First-principles data

HSE06@PBE run on nitratine (sodium nitrate) finished: computed bandgap = 5.19 eV
PBEsol+SOC run on cubic Laves phase LuAl2 (space group Fd-3m) finished: computed bandgap = 0.00 eV [experiment: band gap = 0 eV (a metal, no gap)]
LAK run on calcium magnesium arsenide (CaMg2As2) (space group P-3m1, #164) finished: computed bandgap = 1.92 eV
HSE06 run on B1 lithium hydride finished: computed bandgap = 3.99 eV
HSE06@PBE run on α-gallium oxide (space group R-3c, #167), pressure: 12 GPa finished: computed bandgap = 5.00 eV [experiment: Ga2O3 (α, corundum, R-3c) at ambient pressure: band gap = 5.1 eV]
PBEsol run on MgZn2Te3 (space group P3m1), on the lattice of MgCd2Te3 finished: computed bandgap = 0.82 eV
GW (G0W0@PBE) run on rock-salt MgS (space group Fm-3m), +2% uniaxial strain along [001] finished: computed bandgap = 4.10 eV
r2SCAN run on zirconium hafnium carbide (ZrHf2C3) (space group P-3m1, #164) finished: computed bandgap = 0.00 eV
GW (G0W0@PBE) run on B1 calcium sulfide, +1.6% isotropic strain within the (111) plane finished: computed bandgap = 4.05 eV [experiment: unstrained CaS (Fm-3m): band gap = 4.4 eV]
GW (G0W0@PBE) run on AlAs (aluminum arsenide), pressure: 6 GPa finished: computed bandgap = 1.92 eV [experiment: AlAs (F-43m) at ambient pressure: band gap = 2.16 eV]
HSE06 run on antifluorite Rb2S (space group Fm-3m), +2.4% biaxial strain in the (110) plane finished: computed bandgap = 2.92 eV
PBE0@PBE run on potassium yttrium oxide (KYO2) (space group R-3m, #166) finished: computed bandgap = 6.57 eV
PBE0@PBE run on Al2AsInP2 (space group I-4m2, #119) finished: computed bandgap = 2.81 eV
r2SCAN run on Zr3V intermetallic (space group Fm-3m, #225) finished: computed bandgap = 0.00 eV
GW (G0W0@PBE) run on FeAs2 (space group Pnnm) finished: computed bandgap = 0.41 eV [experiment: band gap = 0.2 eV (marcasite, single crystal, electrical resistivity)]
r2SCAN run on titanium tin carbide (TiSnC2) (space group P-4m2, #115) finished: computed bandgap = 1.06 eV
GW (G0W0@PBEsol) run on Al2AsSb (space group P-4m2), at 4 GPa finished: computed bandgap = 1.24 eV
r2SCAN run on vacancy-ordered double perovskite cesium hexachlorostannate (space group Fm-3m, #225), +1% isotropic strain within the (001) plane finished: computed bandgap = 3.20 eV [experiment: unstrained Cs2SnCl6 (Fm-3m): optical gap = 4.89 eV (powder, diffuse reflectance)]
GW (G0W0@PBE) run on hexagonal InGaO3 (space group P63/mmc), at 6 GPa finished: computed bandgap = 3.23 eV [experiment: InGaO3 (β-Ga2O3 type, C2/m) at ambient pressure: band gap = 3.3 eV (approximate)]
optB88-vdW run on ilmenite-type magnesium metasilicate finished: computed bandgap = 6.18 eV [experiment: MgSiO3 (enstatite, Pbca): band gap = 8.8 eV (300 K, normal-incidence specular reflectance)]
HSE06@PBE run on antifluorite potassium selenide (space group Fm-3m, #225) finished: computed bandgap = 2.95 eV
r2SCAN run on WNbC2 (space group P-6m2), on the lattice of TaNbC2 finished: computed bandgap = 0.00 eV
PBEsol0 run on As2BGa (space group P-4m2, #115), -1% isotropic strain within the (001) plane finished: computed bandgap = 1.40 eV
mBJ run on rhombohedral Al4C3 (space group R-3m), +2.25% uniaxial strain along [0001], other dimensions held finished: computed bandgap = 1.97 eV [experiment: unstrained Al4C3 (R-3m): band gap = 2.3 eV (single crystal, optical absorption)]
PBE0@PBE run on O3-NaO2Rh (space group R-3m, #166) finished: computed bandgap = 3.81 eV [experiment: band gap = 1.8 eV (298 K, UV-vis diffuse reflectance)]
HSE06@PBE run on wurtzite boron phosphide, pressure: 4 GPa finished: computed bandgap = 1.56 eV [experiment: BP (F-43m) at ambient pressure: band gap = 2.1 eV (indirect)]
HSE06 run on cubic antiperovskite IK3O, pressure: 6 GPa finished: computed bandgap = 2.90 eV
r2SCAN run on HfC (space group Fm-3m), on the lattice of TiC finished: computed bandgap = 0.00 eV
LDA run on indium gallium aluminum phosphide (InGaAl2P4) (space group P-42m, #111) finished: computed bandgap = 1.45 eV
GW (G0W0@PBE) run on α-quartz SiO2 (space group P3121) finished: computed bandgap = 8.74 eV [experiment: band gap = 9.0 eV (quartz, approximate)]
PBEsol run on antifluorite lithium oxide, -1% isotropic strain within the (001) plane finished: computed bandgap = 4.91 eV [experiment: unstrained Li2O (Fm-3m): optical gap = 6.6 eV (optical absorption)]
revPBE run on B3 beryllium sulfide, pressure: 6 GPa finished: computed bandgap = 3.16 eV [experiment: BeS (F-43m) at ambient pressure: band gap = 5.5 eV]